(ICl₃O)(Cl₂) (No. 8); r2SCAN+D4; magnetic moment: 0.00 μB per atom
Ag₂Se (No. 63); r2SCAN meta-GGA; density: 8.48 g/cm³; energy above competing phases: 51 meV/atom; cohesive energy: 2.84 eV/atom; states at Fermi level: 0.10 per eV per atom; vs expt.: Ag2Se (P212121): cohesive energy 2.91 eV per atom (heats of formation); Ag2Se (orthorhombic, P212121): density 8.2 g/cm³
Hg₂FePd₃Se₆ (No. 164); r2SCAN meta-GGA; largest atomic moment: 3.52 μB; magnetisation: 0.00 T; size of the spin polarisation at Fermi level: 0.0 %; lead of parallel spins over the best other order: -78.8 meV per magnetic atom
MnFeO₃ (No. 8); r2SCAN meta-GGA; magnetic moment: 0.07 μB per atom
Ba2Sr2Ta2O9 (P321); HSE06 hybrid DFT; magnetic moment: 0.00 μB per atom
PbPd₂O₆ (No. 162); r2SCAN+rVV10; formation energy: -0.68 eV per atom
Bi₃SeS₂I₃ (No. 157); r2SCAN+D4; formation energy: -0.47 eV per atom
Ba(BF₄)₂ (No. 89); r2SCAN meta-GGA; electronic permittivity by r2SCAN: 1.83
InAlF₄ (No. 127); r2SCAN meta-GGA; density: 4.41 g/cm³; energy above competing phases: 39 meV/atom; cohesive energy: 4.75 eV/atom
Th₆Bi₂Sb (No. 139); r2SCAN+rVV10, from the Fermi surface; mean plasma frequency: 3.94 eV
MnMo₂O₇ (No. 148); r2SCAN+U; density: 3.04 g/cm³; energy above competing phases: 30 meV/atom
MnThF₈ (No. 38); r2SCAN meta-GGA; largest atomic moment: 2.30 μB; magnetisation: 0.00 T; lead of parallel spins over the best other order: -12 meV per magnetic atom
Rh₄Bi₂SbAs (No. 6); r2SCAN meta-GGA; magnetic moment: 0.00 μB per atom
SiCl₄ (No. 14); r2SCAN+D4; calculated band gap: 6.28 eV
Cs2Li2SnO4 (P-1); r2SCAN meta-GGA; formation energy: -1.82 eV per atom
Li₃SbS₄ (No. 161); GGA-PBEsol; formation energy: -0.81 eV per atom
TlBiHf₂O₆ (No. 146); r2SCANh; volume: 14.5 Å³ per atom
CsCaI₃ (No. 221); r2SCAN+rVV10; magnetic moment: 0.00 μB per atom
ZrTiAl₄ (No. 186); r2SCAN meta-GGA; volume: 16.7 Å³ per atom
B2 RbBr; a fit to the RPA's screening (on r2SCAN's bands); inverse range of the screening: 1.23 Å⁻¹
KBaBi (P-62m); r2SCAN meta-GGA; calculated least direct gap: 0.71 eV
KNiSe (No. 62); r2SCAN meta-GGA; formation energy: -0.71 eV per atom
YVO4 (I41/amd); GGA-PBE; magnetic moment: 0.00 μB per atom
LaCu3Ga4O12 (Im-3); r2SCAN meta-GGA; formation energy: -1.75 eV per atom
Eu₂PdTl (No. 123); the Hubbard-I limit (on PBEsol, with multiplets scaled to measurement); f ion's valence in the Hubbard-I limit: 2
MgNiTc₂O₆ (No. 148); r2SCAN+U (remark: the magnetic order is undecided); magnetic moment: 0.20 μB per atom
PbFCl-type LaSeF (No. 129); r2SCAN meta-GGA; density: 6.35 g/cm³; energy above competing phases: 8 meV/atom; cohesive energy: 5.78 eV/atom
K₂BaSiO₄ (No. 140), compare: mixture; PBE against the same mixture; energy in PBE above the mixture of its competing phases: 54 meV per atom
AlSbO₄ (No. 14); GGA-PBE; calculated band gap: 1.62 eV
KInSe₂ (No. 166); r2SCAN+rVV10; magnetic moment: 0.00 μB per atom
NbFeSb half-Heusler; r2SCAN meta-GGA; magnetic moment: 0.00 μB per atom
zircon-type ScVO₄ (No. 141); r2SCAN meta-GGA; formation energy: -3.15 eV per atom